Computed values

| Compound | Space group | Case | Method | Remark | Result | expt. |
|---|---|---|---|---|---|---|
| monoclinic Zr2CoNiGe2 | P2_1/c | 2 + 2 superlattice | DFT (PBEsol) | - | formation enthalpy -0.8 eV atom⁻¹ | - |
| monoclinic CsRbC2N2 | Pm | 1 + 1 superlattice | DFT (PBEsol) | - | hole eff. mass (directional harmonic avg.) 1.906 m_0; median optical excitation energy 10.09 eV | - |
| tetragonal Fe4Ni2AlGa | P-4m2 | 1 + 1 superlattice | TPSS | - | formation enthalpy -0.3 eV atom⁻¹ | - |
| LiTaO2 | P63/mmc | - | MACE-MPA-0 (machine-learned potential) | - | Voigt–Reuss–Hill shear modulus 97.42 GPa; modulus of elasticity (Hill average) 245.9 GPa; second-order elastic constant C11 338.3 GPa; second-order elastic constant C12 130.0 GPa; second-order elastic constant C13 65.05 GPa; second-order elastic constant C33 356.1 GPa | - |
| tetragonal Fe3CoAl4 | P4/mmm | - | DFT (PBEsol) | - | a 2.838 Å; c 11.37 Å; crystallographic density D_x 6.065 g/cc; mean nearest-neighbour distance 2.458 Å; mean separation ⟨d⟩ between aluminum and its 8 closest neighbors 2.459 Å | - |
| orthorhombic SrAuSnPb | Amm2 | 1 + 1 superlattice | DFT (PBEsol) | - | calculated bandgap 0.0 eV | - |
| hexagonal Pd2Te | P6_3/mmc | - | r2SCAN meta-GGA | - | atomic volume 20 Å³/atom | - |
| trigonal MgZnS2 | P3m1 | 2 + 2 superlattice | HISS | - | conduction-band effective mass 0.24 m_0 | - |
| tetragonal MnVRh2 | P4/mmm | 3 + 3 superlattice | DFT (PBEsol) | not the ground state | DOS spin polarization near E_F 8.43 % | - |
| tetragonal Li2Cd2Ag | P4/m | 1 + 1 superlattice | rSCAN | doubtful: it includes the strain energy of another functional's geometry | formation enthalpy -0.2 eV atom⁻¹ | - |
| orthorhombic NbIrSi | Pnma | - | HSE12 | - | calculated bandgap 0.0 eV | - |
| chalcopyrite MgSiP2 | I-42d | - | DFT (PBEsol) | - | hole eff. mass (directional harmonic avg.) 0.340 m_0 | - |
| ZnGa2S4 | P-42m | - | DFT (PBEsol) | - | conduction-band effective mass 0.22 m_0 | - |
| CsCl-type HfRh | - | - | r2SCAN meta-GGA | - | formation enthalpy -0.9 eV atom⁻¹ | formation enthalpy -191.6 kJ/mol (experimental value quoted from Topor and Kleppa) |
| orthorhombic BaCo2GaAs | Cmme | 2 + 2 superlattice | DFT (PBEsol) | - | atomic volume 19 Å³/atom | - |
| monoclinic TiGeO4 | P2_1 | 2 + 2 superlattice | r2SCAN meta-GGA | doubtful | hole eff. mass (directional harmonic avg.) 2.980 m_0 | - |
| monoclinic TaMoRhCu5 | Cm | 2 + 2 superlattice | DFT-LDA | doubtful: it includes the strain energy of another functional's geometry | formation enthalpy 0.1 eV atom⁻¹ | - |
| trigonal Sr2MnZnO2Se2 | P3m1 | - | PET-OMat-S (machine-learned potential) | - | second-order elastic constant C44 26.52 GPa; highest zone-center phonon frequency of the computed cell 570.5 cm^-1; ν_VRH 0.298; aggregate compressional wave velocity V_P 4.390 km s⁻¹; v_t (polycrystal) 2.357 km s⁻¹; Debye temperature derived from elastic moduli 279.8 K | - |
| tetragonal Cs3Cu2I | P4/mmm | - | PBEsol+D3(BJ) | - | calculated bandgap 0.0 eV | - |
| 1T-palladium diselenide | - | - | HSE06+D3(BJ) | - | atomic volume 19 Å³/atom | PdSe2 (Pbca): volume 21.20 Å³/atom (diffraction) |
| MnRhCoAl | F-43m | - | DFT-LDA | - | atomic volume 12 Å³/atom | - |
| tetragonal CuAl5 | P4/mmm | - | DFT-LDA | - | formation enthalpy -0.1 eV atom⁻¹ | - |
| cubic antiperovskite Ba3SnO | - | - | DFT (PBEsol) | - | formation enthalpy -1.5 eV atom⁻¹ | - |
| SnPbO2 | Pm | 3 + 3 superlattice | r2SCAN+rVV10 | - | hole eff. mass (directional harmonic avg.) 1.390 m_0 | - |
| monoclinic HfFeIr2Co2AlGa | Pm | 2 + 2 superlattice | HSE06 hybrid DFT | - | calculated bandgap 0.0 eV | - |
| β-Cu3Ti | - | - | r2SCAN meta-GGA | - | formation enthalpy -0.1 eV atom⁻¹ | - |
| rhombohedral Y2CSe | R3m | - | evGW0@PBEsol | - | calculated bandgap 0.8 eV | - |
| rhombohedral RbScS2 | R3m | - | DFT (PBEsol) | - | calculated bandgap 1.7 eV | - |
| rhombohedral Ti2GaZn3 | R-3m | - | PBEsol+SOC | - | electronic density of states near the Fermi level (within about 0.4 eV) 0.794 states/eV per atom; highest spin magnetic moment among all atomic sites 0.516 μ_B; max. abs. orbital moment on a single atom 0.012 μ_B | - |
| tetragonal Ti4CN | I-4m2 | 1 + 1 superlattice | DFT (PBEsol) | - | electronic density of states near the Fermi level (within about 0.4 eV) 0.608 states/eV per atom | - |
| TiPd2 | I4/mmm | - | DFT-LDA | - | electronic density of states near the Fermi level (within about 0.4 eV) 0.654 states/eV per atom | - |
| PbAt2 | - | atomically thin sheet | DFT-LDA | - | calculated bandgap 1.9 eV | - |